HSE06+D3 predicts that CF5NS2 (P-1, triclinic) (pressure: 6 GPa) has a computed smallest direct gap of 4.486 eV. DFT-LDA predicts that Ge4SO7 (R3, rhombohedral) has a computed smallest direct gap of 0.650 eV. TM gives AgPS (Pnma, orthorhombic) (pressure: 1.5 GPa) a computed smallest direct gap of 0.346 eV. r²SCAN gives Zn2HgSnS4 (I-42m, tetragonal) (biaxially strained by -3% in the (001) plane) a computed smallest direct gap of 1.562 eV. PBEsol+D3 predicts that ZnK2Rb2P2 (R-3m, rhombohedral) has a computed smallest direct gap of 1.146 eV. GW (G0W0@HSE06) gives Ca3SiO (Pnma) a computed smallest direct gap of 0.977 eV. In experiments on Ca3SiO (Pnma), the band gap is 0.87 eV (powder, diffuse reflectance). HISS gives cubic perovskite NbKO3 (uniaxial ε_[001] = +1%, ε_⊥ = 0) a computed smallest direct gap of 4.265 eV and a median energy of optical excitations of 7.454 eV. TASK predicts that InCu3SrS4 (Ama2, orthorhombic) has a computed smallest direct gap of 1.770 eV. optPBE-vdW gives In2Lu2SeS5 (Cm, monoclinic) a computed smallest direct gap of 0.663 eV. HSE06+D3(BJ) gives C5H8BrIN2OS (P-1, triclinic) a computed smallest direct gap of 3.565 eV. r²SCAN predicts that GaHg2RbTe4 (I222, orthorhombic) has a computed smallest direct gap of 1.444 eV. HSE06+D3 predicts that PTeF3 (Pmn21, orthorhombic) (pressure: 8 GPa) has a computed smallest direct gap of 3.084 eV and a hole conductivity effective mass (directional harmonic mean) of 0.682 m_e. HSE gives In2TeO6 (Cmce, orthorhombic) (in the Bi2TeO6 lattice) a computed smallest direct gap of 0.594 eV. WC gives Bi4HgZnRb4Cs4 (C2/m, monoclinic) (pressure: 1.5 GPa) a computed smallest direct gap of 0.551 eV. GW (G0W0@HSE06) gives GaAs5Se6Te3 (P3m1, trigonal) (biaxially strained by +3% in the (0001) plane, cell otherwise fixed) (remark: doubtful: the result may have an error that comes from the set-up or the analysis) a computed smallest direct gap of 0.783 eV. r²SCAN gives PbSi5Ge6 (C222) a computed smallest direct gap of 0.424 eV. DFT-LDA predicts that a two-dimensional crystal of Bi2O2ClBr (in-plane strain: +1%, biaxial) has a computed smallest direct gap of 2.837 eV. HSE gives Ge2H12Ga2N2 (P21/c, monoclinic) a computed smallest direct gap of 4.704 eV and a hole conductivity effective mass (directional harmonic mean) of 1.347 m_e. Hartree-Fock gives C3Se8 (P-1, triclinic) (pressure: 1.5 GPa) a computed smallest direct gap of 7.821 eV. DFT-LDA gives Lu2S3 (Pnma, orthorhombic) a computed smallest direct gap of 0.480 eV. r²SCAN predicts that Al2Sc3N5 (I-4m2, tetragonal) has a computed smallest direct gap of 2.503 eV. HSE06+D3(BJ) predicts that C3H6N8O (P21/c, monoclinic) (pressure: 4 GPa) has a computed smallest direct gap of 4.048 eV. evGW@r2SCAN predicts that Zn3Be2Se3Te2 (R3m, rhombohedral) has a computed smallest direct gap of 2.488 eV. GGA-PBEsol predicts that Mg4SiGe3P2As6 (P1) (+1.5% uniaxial strain along [001]) has a computed smallest direct gap of 1.027 eV. GGA-PBEsol predicts that Cd4MgS3Te2 (R3m, rhombohedral) (under uniaxial strain of -1.5% in the [0001] direction) has a computed smallest direct gap of 0.191 eV. HSE06+D3(BJ) predicts that AlGaInSe3 (Cm, monoclinic) has a computed smallest direct gap of 2.204 eV. HSE gives TiLa2MgO6 (R-3, rhombohedral) a computed smallest direct gap of 5.078 eV and a hole conductivity effective mass (directional harmonic mean) of 1.046 m_e. r2SCAN+rVV10 predicts that RhTeBr (R3m, rhombohedral) has a computed smallest direct gap of 1.507 eV. DD-RSH-CAM predicts that C4H4N8 (P21/c, monoclinic) has a computed smallest direct gap of 5.241 eV. HISS gives Al2InLuO6 (P4/mmm, tetragonal) a computed smallest direct gap of 1.853 eV. HSE06+D3 gives AlGa3TeSe3 (P3m1, trigonal) (pressure: 3 GPa) a computed smallest direct gap of 1.508 eV and a hole conductivity effective mass (directional harmonic mean) of 0.276 m_e. r2SCAN+D3(BJ) gives TeP2O6F2 (P-3, trigonal) (biaxially strained by +1% in the (0001) plane) a computed smallest direct gap of 4.186 eV.